First-principles data

| compound | symmetry | system | method | atomic volume [Å³/atom] | lab value |
|---|---|---|---|---|---|
| HfO2 | Pmn21 | - | DFT (r2SCAN) | 11.1 | HfO2 (P21/c): volume 11.53 Å³/atom (diffraction) |
| K2Ba2BiSb | P-4m2 | 2 + 2 superlattice | DFT (r2SCAN) | 47.8 | - |
| Cu3Au-type NbIr3 | - | - | hybrid DFT (HSE06) | 14.6 | volume 14.75 Å³/atom (diffraction) |
| TiMnIrSn | F-43m | - | mBEEF | 14.6 | - |